First-principles data

## potassium copper oxide (KCu3O2) [R-3m]
DFT-PBE results
mean atomic volume: 17.6 Å3/atom

## ZrHfSi2O8 [Cmmm]
DFT-PBE results
mean atomic volume: 10.5 Å3/atom

## monoclinic gallium(III) oxide(100) slab, 18.2 Å thick layer
revPBE+D3(BJ) results
ionisation energy: 7.01 eV

## calcium copper phosphide (CaCuP) [P63/mmc], Pb_Cu, substitution level 1/8
DFT (LDA) results
remark: doubtful: it includes the strain energy of another functional's geometry
substitutional energy: 2.65 eV

## B12P6As3Bi2Sb [Pm]
DFT-r2SCAN results
mean atomic volume: 13.9 Å3/atom

## Mg6SiGe2(001) slab [Immm], 20.2 Å thick layer
DFT-PBEsol results
calculated lowest direct band-gap energy E_dir: 0.281 eV

## HfZrO3Te [Pmm2], sheet, 1 layer
PBE+D3(BJ) results
remark: doubtful
ionisation energy: 5.12 eV

## intermetallic CoPtAgAl(110) slab [F-43m], 6.4 Å thick layer
DFT-PBEsol results
average nearest-neighbor distance: 2.533 Å
geometric slab thickness excluding atomic radii: 4.942 Å
minimum distance between any two atoms: 2.492 Å

## demicheleite-(Br) (bismuth sulfobromide) [Pnma], V_S^0, 24-atom host supercell, chemical potentials taken from the elemental phases
DFT (LDA) results
remark: doubtful: it includes the strain energy of another functional's geometry
formation energy E_f: 1.74 eV

## LiSbO3 [R-3], (11-20) surface, 5.2 Å film
DFT-HSE06 results
calculated lowest direct band-gap energy E_dir: 3.648 eV

## tantalum tungsten selenide (TaWSe4), 2D slab
DFT-PBE results
lattice parameter a: 3.406 Å
unit-cell parameter b: 5.904 Å
vertical distance between the top and bottom atoms: 3.382 Å

## Pd3PtAs8 [R-3]
DFT-HSE06 results
calculated band-gap energy: 0.00 eV

## hafnium zirconium titanium silicide (HfZr2TiSi8) [Cm], Ti_Zr^0, 24-atom host supercell, chemical potentials taken from the elemental phases
PET-OMAD-S (machine-learned potential) results
formation energy E_f: 0.50 eV

## FeB-type hafnium monosilicide(010) slab [Pnma], 7.5 Å thick layer
DFT-PBEsol results
density of states N(E) averaged over approximately EF ± 0.2 eV: 0.464 states/eV per atom

## MgTiGeO5 [Amm2]
DFT-PBEsol results
lattice parameter a: 9.882 Å
unit-cell parameter b: 3.678 Å
length of lattice vector c: 9.731 Å

## beta-NaFeO2-type zinc germanium nitride(100) slab, 8.3 Å thick layer
HSE06@PBE results
electron affinity (EA): 4.32 eV

## ferroelectric lithium tantalate(11-20) slab, 5.2 Å thick layer
r²SCAN+D3(BJ)-ATM results
ionisation energy: 6.61 eV

## delafossite PdCoO2 [R-3m], (11-20) surface, 4.2 Å film
DFT-PBE results
remark: doubtful: it includes the strain energy of another functional's geometry
surface energy: 1.52 J m-2

## indium gallium antimonide (In2GaSb3) [P3m1], V_In^0 (site 2 of 2), supercell of 24 atoms
DFT-PBEsol results
density of states N(E) averaged over approximately EF ± 0.4 eV: 0.400 states/eV per atom

## tantalum lead selenide (TaPbSe2) [P-6m2]
DFT-PBEsol results
remark: doubtful
density of states N(E) averaged over approximately EF ± 0.4 eV: 0.373 states/eV per atom

## scandium indium aluminum nitride (Sc3InAl2N6) [P4mm], Al_In^0, 48-atom host supercell, chemical potentials taken from the elemental phases
PET-OMat-S (machine-learned potential) results
formation energy E_f: -3.13 eV

## hafnium titanate(010) slab [P21/m], 7.3 Å thick layer
MACE-MPA-0 (machine-learned potential) results
surface energy: 0.51 J m-2

## InAlAsSb(11-20) slab [R3m], 7.8 Å thick layer
DFT-PBEsol results
vacuum work function: 4.00 eV

## ScCoSi [Pnma], (010) surface, 6.0 Å film
DFT-PBE results
density of states N(E) averaged over approximately EF ± 0.2 eV: 0.717 states/eV per atom

## cadmium zinc selenide (CdZnSe2) [Pmc21], (010) facet, 14.4 Å thick layer
HSE06@PBE results
electron affinity (EA): 4.09 eV

## Co2C [Pnnm]
DFT (LDA) results
mean atomic volume: 8.6 Å3/atom
measured: volume = 9.38 Å³/atom (diffraction)

## Al3P2As [C222], Cd_Al (next to 1 As and 3 P), substitution level 1/12
optB88-vdW results
calculated largest energy gap near the Fermi level: 1.190 eV
calculated energy gap between occupied and unoccupied states: 0.000 eV

## vanadium tungsten silicide (VWSi4) [C2/m], (110) facet, 8.8 Å thick layer
DFT-PBEsol results
vacuum work function: 5.00 eV

## hexagonal rhenium diboride
SCAN results
density of states N(E) averaged over approximately EF ± 0.4 eV: 0.206 states/eV per atom

## alpha-quartz SiO2 [P3221], (0001) surface, 7.4 Å film
DFT (LDA) results
ionisation energy: 8.70 eV
measured: SiO2 (amorphous): ionisation energy = 9.4 eV

## Ag2Cu3Cl4Br [R3m], (11-20) surface, 7.9 Å film
DFT-PBE results
electron affinity (EA): 4.15 eV

## Hf4Se5Te3 [Cm]
optB88-vdW results
density of states N(E) averaged over approximately EF ± 0.4 eV: 0.188 states/eV per atom